DFT results

| Formula | Symmetry | System | Theory | Calculated smallest direct gap [eV] | measured |
|---|---|---|---|---|---|
| 2H-MoTe2 | - | - | r2SCAN+rVV10 | 1.112 | smallest direct gap = 1.06 eV (roughly, as the A exciton's energy, at an unstated temperature, by spectroscopic ellipsometry, on exfoliated multilayer flakes) |
| cubic pyrochlore Cd2Nb2O7 | - | - | PBEsol | 2.326 | - |
| SnS2 | - | 2D slab | PW91 | 1.786 | - |
| KNbO3 | P4mm | - | GW (G0W0@PBE) | 3.593 | - |
| monoclinic Na2H2SbCl | Pm | under 1 GPa pressure | PBE+SOC | 0.929 | - |
| rhombohedral ordered Ga0.5Al0.5Sb | R3m | uniaxial strain ∥ [11-20]: -1.5% | PBE0@PBE | 1.560 | - |
| rhombohedral ordered Rb0.5Na0.5O4Br | R3m | - | PBE+D3(BJ) | 2.232 | - |
| γ-P3N5 | - | - | HSE06@PBE | 4.777 | - |
| tetragonal KScHf2O6 | P4/mmm | - | PBE0 | 4.422 | - |
| tetragonal Sr3HfTi2O9 | P4/mmm | uniaxial strain ∥ [001]: +2.4% | PBEsol | 1.995 | - |
| orthorhombic ordered Si0.5Ge0.5 | Pmma | - | GW (G0W0@PBEsol) | 1.044 | - |
| monoclinic ordered Cd0.5Hg0.5S | Cm | uniaxial strain ∥ [100]: +1% | r2SCAN | 0.629 | - |
| GaAl2N3 | Cm | +0.75% biaxial strain in the (010) plane | PBEsol | 3.238 | GaAl2N3 (alloy, P63mc): band gap = 4.87 eV (film, optical transmittance and reflectance) |
| hexagonal Mg2ZnO3 | P6_3mc | - | LDA | 2.131 | - |
| orthorhombic TiSi2O6 | C222 | (001)-plane biaxial strain: -1% | r2SCAN0 | 7.059 | - |
| rutile HfO2 | P4_2/mnm | - | HSE06@PBE | 5.822 | HfO2 (monoclinic, P21/c): smallest direct gap = 5.61 eV (powder, 300 K, diffuse reflectance) |
| CdIn2Se4 | I-42m | at 3 GPa | B3LYP | 1.839 | CdIn2Se4 (α, P-42m) at ambient pressure: smallest direct gap = 1.65 eV (thermoreflectance) |
| Sn2ZrTiO6 | Pmm2 | +3% uniaxial strain along [001] | optB88-vdW | 1.735 | - |
| cubic Li3Sb | - | - | r2SCANh | 3.549 | Li3Sb (Fm-3m): smallest direct gap = 3.1 eV (film, optical) |
| trigonal ordered MgS0.5Se0.5 | P3m1 | +2% axial strain along [0001] at fixed cross-section | LDA | 2.470 | - |
| monoclinic ordered Hg0.25Zn0.75S0.75Te0.25 | Cm | uniaxial strain ∥ [001]: +1.5% | HSE06+D3(BJ)-ATM | 0.877 | - |
| rhombohedral YAlO3 | R32 | -3% axial strain along [0001] at fixed cross-section | PBEsol | 4.083 | - |
| monoclinic SnPbBr4 | P2/m | [010], [001] shear strain component = +3.6% | HSE06@PBE | 2.873 | - |
| monoclinic ordered CsAl0.5Ga0.5S2 | C2 | (001)-plane biaxial strain: -2.4% | MS2 | 3.857 | - |